Computed values

Sr3ZnMg3Si2 (P-62m), on the lattice of Sr3ZnAl3Si2 by PBEsol => electron-phonon resistivity at 300 K 56.6 μΩ·cm
Be₅Pt (F4̄3m, #216) by r²SCAN => atomic volume 8.8 Å³ per atom
GaO₄P (C222₁, #20) by r²SCAN => atomic volume 14.0 Å³ per atom [measured: volume 13.89 Å³/atom (diffraction)]
MgS₃Te₂Zn₄ (I4̄m2, #119) by r²SCAN => atomic volume 23.7 Å³ per atom
BaPd2P2 (P4/mmm), on the lattice of CaPd2P2 by PBEsol => calculated bandgap 0.00 eV
Ag2CuMg (Pmm2) by HSE03 => DOS near EF (about ±0.2 eV) 0.237 states/eV per atom, average vF 11.91 10⁵ m/s
TiTe3 (P21/m) by LDA => formation energy -0.54 eV/atom
Ti2N (R-3m), at 8 GPa by PBEsol => DOS near EF (about ±0.2 eV) 0.768 states/eV per atom, average vF 3.138 10⁵ m/s
CsH₄N₂Rb (Pm, #6) by PBEsol => atomic volume 16.0 Å³ per atom
MgAgAs-type GePtTi by PBEsol+DMFT => maximum long-time d-shell magnetic moment in the paramagnetic phase 0.017 μB, largest unscreened (instantaneous) d-shell local moment 1.574 μB
HgPb₃Se₃Te (R3m, #160) by SCAN+rVV10 (remark: doubtful: it includes the strain energy of another functional's geometry) => formation energy -0.36 eV/atom
Ta2NbPtS8 (Pmm2) by rVV10 => atomic volume 20.2 Å³ per atom